Compound  Symmetry  System  Functional  Result  measured
RbKH$_{2}$  P4/mmm, no. 123  O replacing H, 25% O substitution  DFT-PBEsol  cell parameter a 3.360 angstrom; c lattice constant 6.812 angstrom; ⟨d⟩ from the doped site to its 14 NNs 3.109 angstrom; volume change per atom -4.995 %  -
inverse spinel cadmium stannate  Imma, no. 74  -  DFT-PBE  cell parameter a 6.506 angstrom; b-axis lattice constant 6.550 angstrom; c lattice constant 9.556 angstrom  -
monoclinic Nb$_{6}$C$_{5}$  C2/m, no. 12  O replacing C (site 3 of 3), 6.67% O substitution  DFT-PBEsol  cell parameter a 5.434 angstrom; b-axis lattice constant 9.437 angstrom; c lattice constant 5.428 angstrom; ⟨d⟩ from the doped site to its 6 NNs 2.266 angstrom; volume change per atom -0.245 %  -
cubic zinc hexafluorozirconate  -  O replacing F, 4.17% O substitution  DFT-r2SCAN  cell parameter a 8.065 angstrom; ⟨d⟩ from the doped site to its 2 NNs 2.017 angstrom; volume change per atom 0.387 %  -
B$_{2}$PN  P$\bar{4}$m2, no. 115  O replacing N, 1/8 substitution  DFT-r2SCAN  cell parameter a 2.957 angstrom; c lattice constant 4.100 angstrom; ⟨d⟩ from the doped site to its 4 NNs 2.037 angstrom; volume change per atom 2.933 %  -
MoVS4  P-6m2  Fe substituting for V, 1 in 4  PBE+D3(BJ)  cell parameter a 3.123 angstrom; c lattice constant 11.82 angstrom; ⟨d⟩ from the doped site to its 6 NNs 2.282 angstrom; volume change per atom -1.353 %  -
PtNiGeSi  P21/m  -  DFT-PBE  cell parameter a 5.383 angstrom; b-axis lattice constant 3.573 angstrom; c lattice constant 6.089 angstrom; density 10.05 g/cm³; mean nearest-neighbor separation 2.388 angstrom; interaxial angle β in the conventional cell 90.03 °  -
TaNbAs4  Cm  -  DFT-r2SCAN  cell parameter a 9.369 angstrom; b-axis lattice constant 3.419 angstrom; c lattice constant 7.819 angstrom; density 8.751 g/cm³; mean nearest-neighbor separation 2.605 angstrom; interaxial angle β in the conventional cell 119.6 °  -
SnSi$_{7}$  P$\bar{4}$3m, no. 215  Bi replacing Si (next to 3 Si and 1 Sn), 1/28 substitution  DFT-PBE  cell parameter a 5.652 angstrom; ⟨d⟩ from the doped site to its 4 NNs 2.734 angstrom; volume change per atom 2.179 %  -
theta-tantalum nitride  -  -  DFT-PBEsol  cell parameter a 2.926 angstrom; c lattice constant 2.873 angstrom; density 15.19 g/cm³; mean nearest-neighbor separation 2.218 angstrom; shortest nearest-neighbor distance 2.218 angstrom  a = 2.938, c = 2.883 Å (diffraction); TaN (hexagonal, P-62m): density = 14.36 g/cm³ (theoretical (X-ray) density)
Hg3S2Te  C2  Br substituting for S, 1 in 8  PBE+D3(BJ)  cell parameter a 7.582 angstrom; b-axis lattice constant 4.280 angstrom; c lattice constant 9.812 angstrom; ⟨d⟩ from the doped site to its 2 NNs 2.830 angstrom; volume change per atom 1.170 %  -
Al$_{2}$NP  R3m, no. 160  In replacing Al (4-fold site), 1/14 substitution  PBE+D3(BJ)  cell parameter a 3.461 angstrom; c lattice constant 17.53 angstrom; average distance from the impurity site to its closest neighbour 2.198 angstrom; volume change per atom 1.975 %  -